crystal  space group  case  method  remark  result  experiment
PtNiCu₂  P4mm  -  GGA-PBEsol  -  DOS within ~0.4 eV of EF 1.032 states/eV per atom; G_Hill 75.73 GPa; Hill-averaged Young's modulus 202.5 GPa; stiffness matrix element C11 330.3 GPa; stiffness matrix element C12 131.2 GPa; stiffness matrix element C13 185.9 GPa  -
Al₃P₂As  Cmc2₁  aluminum-site lead (site 2 of 3), substitution level 1/36  r2SCAN meta-GGA  -  substitutional energy 2.6 eV  -
CaLa3Se4  Pm-3m  neutral Se-on-Ca antisite, 32-atom cell, from the pure elements  BEEF-vdW  doubtful: it includes the strain energy of another functional's geometry  formation enthalpy 1.0 eV  -
PtCu  Pmc21  -  r2SCAN meta-GGA  -  DOS within ~0.4 eV of EF 0.663 states/eV per atom  -
Ga7P6As  R3  -  DD-r²SCANH  -  computed maximum bandgap in the neighbourhood of the Fermi energy 2.356 eV; computed energy of the lowest unoccupied state relative to the highest occupied state 2.356 eV  -
lithium niobate-type MgTiO₃  -  -  TPSS  -  computed maximum bandgap in the neighbourhood of the Fermi energy 3.520 eV; computed energy of the lowest unoccupied state relative to the highest occupied state 3.520 eV  MgTiO3 (geikielite, R-3): band gap = 3.7 eV
MgLa₂SnO₆(112̄0) surface  R3̄  film 11.4 angstroms in thickness  r2SCAN meta-GGA  -  surface energy γ 1.2 J/m2  -
Pt2Pd3Zn2  C2/m  -  HSE06 hybrid DFT  doubtful: it includes the strain energy of another functional's geometry  heat of formation -0.5 eV atom⁻¹  -
Al₂Se₃  P3m1  -  rVV10  -  volume 24 Å^3/atom  Al2Se3 (Cc): volume = 24.63 Å³/atom (diffraction)
HoPO₄(1 1 0) surface  I4₁/amd  film 7.3 angstroms in thickness  GGA-PBEsol  -  net spin moment 0.7 μ_B/atom  -
Sc₂InN₃  Pmmm  neutral scandium-on-indium antisite, 48-atom simulation cell  r2SCAN meta-GGA  -  mean radial displacement of the defect's first coordination shell (positive outward) -0.050 Å; largest host-atom relaxation distance 0.069 Å  -
V₃Rh₂(1 1 0) surface  I4/mmm  film 8.3 angstroms in thickness  HSE06 hybrid DFT  -  computed band gap 0.0 eV  -
ZrNbCGe  P-3m1  neutral Ge-on-Nb antisite, 32-atom cell  HSE06 hybrid DFT  -  DOS within ~0.4 eV of EF 0.312 states/eV per atom  -
ScGe₂BiTe₅  R3m  germanium-site aluminum (site 1 of 2), doped with 25% aluminum  r²SCAN+rVV10  -  DOS within ~0.4 eV of EF 0.291 states/eV per atom  -
NaAcTe₂  R3̄m  -  GGA-PBEsol  -  volume 36 Å^3/atom  -
Rh2Pt3  I4/mmm  (110) surface, 3.9 Å film  HSE06 hybrid DFT  doubtful: it includes the strain energy of another functional's geometry  surface energy γ 2.2 J/m2  -